Q: What does PBEsol give for Sr4OSe3 (Pmmm)?
A: The atomic volume is 26.6 A^3/atom.

Q: What does optB88-vdW give for orthorhombic molybdenum vanadium boride (MoVB4) (#71) (remark: doubtful: it includes the strain energy of another functional's geometry)?
A: The heat of formation is -0.46 eV per atom.

Q: What does HSE06 give for monoclinic InKRb2I3Br (#6)?
A: The atomic volume is 46.2 A^3/atom.

Task: estimate the HSE03 result for trigonal Ba3P2O2S6 (#164).
Answer: calculated band gap Eg 2.90 eV

Q: What does MACE-MPA-0 (machine-learned potential) give for tetragonal AlAgGeO4 (#82)?
A: The heat of formation is -1.94 eV per atom.

Q: What does PET-OMat-S (machine-learned potential) give for tetragonal titanium platinum silicide (Ti2PtSi2) (#127)?
A: The shear modulus (VRH average) is 89.99 GPa, the Young's modulus (Voigt–Reuss–Hill average) is 227.8 GPa, the elastic stiffness coefficient c11 is 300.6 GPa, the elastic stiffness coefficient c12 is 121.5 GPa, the elastic stiffness coefficient c13 is 110.4 GPa and the elastic stiffness coefficient c33 is 203.7 GPa.

Q: What does PET-OMAD-S (machine-learned potential) give for tetragonal ordered Ba0.5Ca0.5WO4 (#119) (same cell size and shape as BaSrW2O8) (remark: without LO-TO splitting)?
A: The highest-frequency Γ mode without LO–TO splitting is 943 1/cm.

Q: What does r2SCAN give for monoclinic SnCaCu2SSe3 (#8)?
A: The mass per unit volume is 4.645 g/cm³, the avg. NN distance rNN is 2.431 Å, the lattice constant a is 8.701 Å, the unit-cell parameter b is 8.485 Å, the lattice parameter c is 6.869 Å and the β (conventional cell) is 128.5 deg.

Task: estimate the WC result for tetragonal barium molybdenum selenide (BaMoSe4) (#88) (remark: doubtful: it includes the strain energy of another functional's geometry).
Answer: heat of formation -0.76 eV per atom

Q: What does HSEsol give for monoclinic scandium vanadate (ScVO4) (#13)?
A: The calculated band gap Eg is 3.35 eV.
In the lab, ScVO4 (I41/amd) shows an optical gap of 3.49 eV (77 K, lowest band of the luminescence excitation spectrum).

Q: What does r2SCAN+D4 give for monoclinic AuPS2 (#6)?
A: The heat of formation is -0.21 eV per atom.

Task: estimate the HISS result for CrFeF6 (R-3) (remark: not the ground state; doubtful).
Answer: electron effective mass 3.61 mₑ

Task: estimate the PET-OMAD-S (machine-learned potential) result for chalcopyrite lithium gallium telluride.
Answer: bulk modulus B 28 GPa

Q: What does r2SCAN give for trigonal zirconium vanadium carbide (Zr5VC6) (#164) (same cell size and shape as Ta5VC6)?
A: The DOS within ~0.4 eV of EF is 0.234 states/eV per atom.

Q: What does rMS-RPBEl give for Co2PtNi (I4/mmm) (-1% biaxial strain in the (100) plane)?
A: The DOS within ~0.2 eV of EF is 0.753 states/eV per atom, the ⟨vF⟩ is 4.031 10⁵ m/s, the spin polarization near the Fermi level is -58.28 % and the maximum atom-resolved spin moment is 1.965 μB.

Q: What does r2SCAN give for orthorhombic IrPtAl2 intermetallic (#67)?
A: The atomic volume is 14.2 A^3/atom.

Q: What does revPBE0 give for trigonal ZrGe2O6 (#162)?
A: The calculated minimum direct band gap is 6.318 eV.

Task: estimate the PET-MAD-S 1.6 (machine-learned potential) result for Nowotny–Juza lithium zinc phosphide.
Answer: atomic volume 15.5 A^3/atom
Measurements on LiZnP (F-43m) find a volume of 16.08 Å³/atom (diffraction).

Q: What does PBEsol give for orthorhombic TiPdIn intermetallic (#63)?
A: The atomic volume is 16.9 A^3/atom.

Q: What does HSE06 give for cubic ordered Ba0.25Sr0.75O (#221) (-1% (001) biaxial strain)?
A: The mass per unit volume is 5.357 g/cm³, the avg. NN distance rNN is 2.605 Å, the minimum distance from Sr to its nearest neighbors is 2.605 Å, the longest Sr–neighbour distance in the first coordination sphere is 2.649 Å and the εzz (z normal to the (001) plane) is 0.663 %.

Task: estimate the DSH result for VNO2F6 (Cmmm) (at 3 GPa).
Answer: calculated band gap Eg 7.90 eV

Q: What does r2SCAN give for tetragonal In2MgGeN4 (#121)?
A: The mass per unit volume is 5.840 g/cm³, the avg. NN distance rNN is 1.976 Å, the lattice constant a is 4.838 Å, the lattice parameter c is 9.294 Å and the mean distance d_avg of the 4 nearest atoms from the Mg site is 2.119 Å.

Q: What does HSE06 give for CaPtAuIn (R3m) (on the lattice of SrPtAuIn)?
A: The DOS within ~0.2 eV of EF is 0.396 states/eV per atom and the ⟨vF⟩ is 8.590 10⁵ m/s.

Task: estimate the r2SCAN result for hexagonal cadmium manganese sulfide (Cd2MnS3) (#186) (under biaxial strain of +3% in the (11-20) plane, other dimensions fixed) (remark: not the ground state; without LO-TO splitting).
Answer: highest-frequency Γ mode without LO–TO splitting 301 1/cm

Task: estimate the optB86b-vdW result for trigonal barium calcium osmium oxide (BaCaOsO6) (#143).
Answer: alloy formation enthalpy from the P-3 parent compounds Ca2OsO6 and Ba2OsO6 39.81 meV per atom

Task: estimate the r2SCAN+rVV10 result for rhombohedral ordered SnGe0.5Si0.5O3 (#146).
Answer: heat of formation -2.04 eV per atom

Task: estimate the HSE06 result for hexagonal GaTa4GeC2 (#187).
Answer: DOS within ~0.2 eV of EF 0.302 states/eV per atom

Q: What does r2SCAN give for Sc2MoB6 (P6/mmm)?
A: The DOS within ~0.2 eV of EF is 0.147 states/eV per atom.

Q: What does HSE06+D3(BJ) give for hexagonal niobium molybdenum selenide (NbMo3Se8) (#187)?
A: The elastic stiffness coefficient c33 is 87.14 GPa, the elastic stiffness coefficient c44 is 27.57 GPa and the Poisson's ratio (Hill) is 0.209.

Q: What does r2SCAN give for ferroelectric orthorhombic hafnium oxide?
A: The low-frequency dielectric constant is 21.6.
In experiments on HfO2 (orthorhombic ferroelectric, Pca21), the static permittivity is 30 (approximate value, polycrystalline film).

Q: What does r2SCAN give for tetragonal PdNi2Al intermetallic (#123) (uniaxially strained by -1.5% along [001], zero transverse strain)?
A: The net spin moment is 0.21 Bohr magnetons per atom.

Task: estimate the r2SCAN result for Cd5In2S8 (I-4m2).
Answer: mass per unit volume 4.511 g/cm³, avg. NN distance rNN 2.494 Å, lattice constant a 8.222 Å, lattice parameter c 11.42 Å and average nearest-neighbor distance around Cd (CN = 4) 2.549 Å